| Compound | Symmetry | Theory | Remark | Result | observed |
|---|---|---|---|---|---|
| ErCl3 | C2/m | DFT-r2SCAN | - | lattice constant a 6.823 Å; lattice constant b 11.787 Å; lattice constant c 6.579 Å; cell angle β 109.69 degrees | - |
| rutile-type zinc fluoride | - | DFT-r2SCAN | - | lattice constant a 4.709 Å; lattice constant c 3.130 Å | a = 4.7, c = 3.13 Å (rutile) |
| langasite-type CTGS | - | BEEF-vdW | - | lattice constant a 8.242 Å; lattice constant c 5.037 Å | a = 8.112, c = 4.986 Å (diffraction) |
| ThOTe (thorium oxytelluride) | P4/nmm, no. 129 | B3LYP | it relaxed far from the starting structure | lattice constant a 4.060 Å; lattice constant c 14.145 Å | a = 4.118, c = 7.549 Å (PbFCl type) |
| hexagonal Laves phase zirconium dialuminide | - | HSE06+D3 | - | lattice constant a 5.200 Å; lattice constant c 8.579 Å | a = 5.275, c = 8.736 Å (C14) |
| BaLa2In2S7 | Pbam | B3LYP | - | lattice constant a 11.916 Å; lattice constant b 12.776 Å; lattice constant c 4.119 Å | - |
| claudetite (arsenic trioxide) | - | PBE0 | - | lattice constant a 4.619 Å; lattice constant b 14.177 Å; lattice constant c 6.999 Å; cell angle β 127.42 degrees | a = 4.546, b = 13.001 Å (X-ray diffraction, on the paper's own axes) |
| CsGdZnTe3 | Cmcm, no. 63 | vdW-DF-cx | - | lattice constant a 4.381 Å; lattice constant b 16.630 Å; lattice constant c 11.621 Å | a = 4.416, b = 16.715, c = 11.699 Å (153 K, X-ray diffraction, on the paper's own axes) |
| SrBi2O6 | P-31m | DFT-PBE | - | lattice constant a 5.642 Å; lattice constant c 5.444 Å | a = 5.541, c = 5.34 Å (diffraction) |
| La3CuGeSe7 | P63, no. 173 | LAK | - | lattice constant a 10.911 Å; lattice constant c 6.330 Å | a = 10.62 Å (hexagonal) |
| 1T-tin diselenide | P-3m1, no. 164 | r²SCAN+D4 | - | lattice constant a 3.829 Å; lattice constant c 6.284 Å | a = 3.811 Å (CdI2 type (C6)) |
| Co2Al5 | P63/mmc, no. 194 | revPBE | - | lattice constant a 7.716 Å; lattice constant c 7.629 Å | a = 7.656, c = 7.593 Å |
| delta-aluminum oxyhydroxide | Pmn21, no. 31 | DFT-r2SCAN | - | lattice constant a 2.832 Å; lattice constant b 4.226 Å; lattice constant c 4.715 Å | a = 2.832, b = 4.224, c = 4.713 Å (diffraction, on the paper's own axes) |
| Pb3(B3O7)(NO3) | Pnma, no. 62 | PBE0 | - | lattice constant a 10.499 Å; lattice constant b 8.044 Å; lattice constant c 11.245 Å | a = 10.348, b = 7.891, c = 11.212 Å (293 K, diffraction, on the paper's own axes) |
| zinc-blende CdS | F-43m | DFT-r2SCAN | - | lattice constant a 5.878 Å | a = 5.833 Å (zincblende) |
| defect chalcopyrite zinc indium telluride | - | DFT-HSE06 | - | lattice constant a 6.213 Å; lattice constant c 12.479 Å | a = 6.122, c = 12.24 Å (defect chalcopyrite, 298 K) |
| corundum-type Mg4Ta2O9 | - | r²SCAN0 | - | lattice constant a 5.126 Å; lattice constant c 13.954 Å | a = 5.163, c = 14.035 Å (single crystal, single-crystal X-ray diffraction) |
| defect chalcopyrite ZnGa2Se4 | I-4 | LAK | - | lattice constant a 5.658 Å; lattice constant c 11.076 Å | a = 5.496, c = 10.99 Å (defect chalcopyrite, 298 K, structure uncertain) |
| Ce15B8N25 | R-3c, no. 167 | revPBE | - | lattice constant a 14.233 Å; lattice constant c 20.999 Å | a = 14.5, c = 21.155 Å (diffraction) |
| magnetoplumbite-type barium hexaferrite | - | PBE+U | - | lattice constant a 5.967 Å; lattice constant c 23.459 Å | a = 5.889, c = 23.18 Å (M-type hexagonal ferrite) |
| Tl3AsSe3 (thallium arsenic selenide) | R3m, no. 160 | vdW-DF3-opt2 | - | lattice constant a 9.922 Å; lattice constant c 7.119 Å | a = 9.87, c = 7.094 Å (single crystal, single-crystal X-ray diffraction) |
| Tl2CeP2S7 | P21/c, no. 14 | PBE+D3 | D3 may have made this false | lattice constant a 9.342 Å; lattice constant b 6.707 Å; lattice constant c 20.319 Å; cell angle β 108.45 degrees | - |
| Ca2InNbO6 | P21/c | r²SCAN+D4 | - | lattice constant a 5.499 Å; lattice constant b 5.711 Å; lattice constant c 9.638 Å; cell angle β 124.96 degrees | - |
| Pb4V2O4(Se2O5)(SeO3)4 | Fdd2, no. 43 | BEEF-vdW | - | lattice constant a 12.513 Å; lattice constant b 26.099 Å; lattice constant c 13.573 Å | a = 12.215, b = 25.029 Å (single crystal, 296 K, single-crystal X-ray diffraction, on the paper's own axes) |